Computed values

[PBEsol] Ge1 O6 Si2 (#5), -1.2% uniaxial strain along [001]: average volume per atom = 13.0 Å3/atom
[non-SCC DFTB (tight binding)] w-boron nitride (#186), -1% biaxial strain in the (10-10) plane: average volume per atom = 6.3 Å3/atom [observed: unstrained BN (F-43m): volume = 5.91 Å³/atom (diffraction)]
[SevenNet-l3i5 (machine-learned potential)] Cu2 Ni1 Se3 (#187), at 3 GPa: average volume per atom = 19.0 Å3/atom
[PET-OMat-S (machine-learned potential)] AgSbSe2 (P3m1): average volume per atom = 31.3 Å3/atom
[SevenNet-l3i5+D3(BJ) (machine-learned potential)] HfZr2TiO8 (Pm), +1.5% biaxial strain in the (001) plane: average volume per atom = 20.3 Å3/atom
[PBEsol] Mo2 N3 V1 (#36): average volume per atom = 9.4 Å3/atom
[SevenNet-l3i5 (machine-learned potential)] B4 Fe3 Ni1 (#44), -1.2% biaxial strain in the (010) plane: average volume per atom = 7.9 Å3/atom
[CHGNet 0.3.0 (machine-learned potential)] O8 Sn3 Ti1 (#121): average volume per atom = 11.5 Å3/atom
[MACE-MPA-0 (machine-learned potential)] C4 Si3 Ti1 (#115), +1.2% uniaxial strain along [001]: average volume per atom = 11.3 Å3/atom
[PBEsol] zinc-blende hafnium(IV) carbide (#216): average volume per atom = 15.6 Å3/atom
[PBEsol] γ-tritin tetranitride: average volume per atom = 13.1 Å3/atom
[vdW-DF] IrCu5 (C2/m): average volume per atom = 13.2 Å3/atom
[rev-vdW-DF2] ordered MoSe₀.₂₅Te₁.₇₅ (#156): average volume per atom = 24.7 Å3/atom
[PBEsol] Na2 Nb1 O6 Ta1 (#123): average volume per atom = 12.3 Å3/atom
[PBEsol] Pd1 Pt1 Si1 (#189): average volume per atom = 14.2 Å3/atom
[PET-OMAD-S (machine-learned potential)] C1 Nb1 Si1 Ta1 (#160): average volume per atom = 13.8 Å3/atom
[PBEsol] B1 Mg2 O6 V1 (#146), -3% uniaxial strain along [11-20]: average volume per atom = 9.4 Å3/atom
[r2SCAN+rVV10+SOC] zirconium(IV) carbide (#194): average volume per atom = 13.0 Å3/atom [observed: ZrC (Fm-3m): volume = 12.98 Å³/atom (298 K, diffraction)]
[PBE+D3] C5 Pb1 Si4 (#160), -1.2% biaxial strain in the (0001) plane: average volume per atom = 11.5 Å3/atom
[GFN1-xTB (tight binding)] Cu7 Ni1 (#65), at 12 GPa: average volume per atom = 12.0 Å3/atom
[SevenNet-l3i5 (machine-learned potential)] Au4 Ga1 Pb1 (#146): average volume per atom = 20.9 Å3/atom
[PBEsol] In3Ga2AlN6 (P3m1), +0.5% uniaxial strain along [0001]: average volume per atom = 13.3 Å3/atom
[PBEsol] ordered Ti₀.₅Zr₀.₅O₂ (#123): average volume per atom = 10.0 Å3/atom
[vdW-DF] Pb1 Se1 Te1 Zn1 (#160): average volume per atom = 32.4 Å3/atom